When full-Heusler MnRh2Ti is calculated with RPA@PBEsol (remark: doubtful: it includes the strain energy of another functional's geometry), the enthalpy of formation is -0.66 eV/atom.

When Hf2V3Pt [R-3m] (-0.75% uniaxial strain along [0001]) is calculated with HSEsol+SOC, the density of electronic states g(E) within roughly 0.2 eV on either side of the Fermi level is 0.619 states/eV per atom, the strain energy is 0.788 meV per atom and the uniaxial stress (+ tensile, − compressive) is -1.988 GPa.

When K4TlF5 [No. 79] is calculated with WC, the enthalpy of formation is -2.48 eV/atom.

We ran rVV10 on boron nitride [No. 187] (+1% uniaxial strain along [0001]) (remark: without LO-TO splitting) and found that its highest phonon wavenumber at q = 0 (without LO–TO splitting) is 1329 cm⁻¹. Experiment gives unstrained BN (hexagonal, AA' stacking, P63/mmc) a highest zone-centre phonon of 1367 cm⁻¹ (infrared spectroscopy).

When LiSeS7 [No. 8] is calculated with rVV10, the D_calc is 2.615 g/cm^3, the mean nearest-neighbour (NN) spacing is 2.026 Å, the cell parameter a is 10.46 Å, the lattice parameter b is 7.784 Å, the unit-cell parameter c is 5.289 Å and the β (conventional cell) is 113.7 °.

When BaLaSn2O6 [Fm-3m] is calculated with HSE06, the frequency of the lowest Γ-point optical mode (negative values denote imaginary frequencies) is -217.9 cm⁻¹.

When Si5CGe4 [No. 119] is calculated with PET-OMAD-S (machine-learned potential), the elastic modulus C44 is 64.16 GPa, the Poisson's ratio from the Hill-averaged bulk and shear moduli is 0.258, the empirical Vickers hardness estimate is 8.007 GPa, the longitudinal sound velocity vl (polycrystalline) is 6.402 km/s, the S-wave velocity of the polycrystalline material is 3.657 km/s and the Debye temperature ΘD from the average sound velocity is 457.0 K.

When ZrPt2Se4Te2 [No. 156] is calculated with rVV10, the enthalpy of formation is -0.58 eV/atom.

We ran rMS-RPBEl on BaNi2P4 [No. 71] and found that its density of electronic states g(E) within roughly 0.2 eV on either side of the Fermi level is 0.291 states/eV per atom.

When YTiN2 [No. 166] (on the lattice of YHfN2) is calculated with PBEsol, the density of electronic states g(E) within roughly 0.2 eV on either side of the Fermi level is 0.372 states/eV per atom and the mean carrier speed at the Fermi energy is 5.197 10⁵ m/s.

We ran PBEsol on La2AlGe [No. 38] and found that its mean atomic volume is 26.8 Å3/atom.

We ran PET-OMat-S (machine-learned potential) on RbCsMgBr2Cl2 [No. 107] and found that its bulk modulus B0 is 15 GPa.

When CdSiN2 [No. 122] (at 15 GPa) is calculated with PET-OMat-S+D3(BJ) (machine-learned potential), the mean atomic volume is 11.0 Å3/atom.

We ran PET-OMAD-S (machine-learned potential) on Mg4YSc3Ir2 [No. 38] (-1.5% biaxial strain in the (010) plane) (remark: without LO-TO splitting) and found that its highest phonon wavenumber at q = 0 (without LO–TO splitting) is 261 cm⁻¹.

When InAlP2 [P3m1] (at 2 GPa) is calculated with HSE06, the mean atomic volume is 22.4 Å3/atom.

When LaAu2ZnSi2 [No. 164] is calculated with HSE06, the theoretical Eg is 0.00 eV.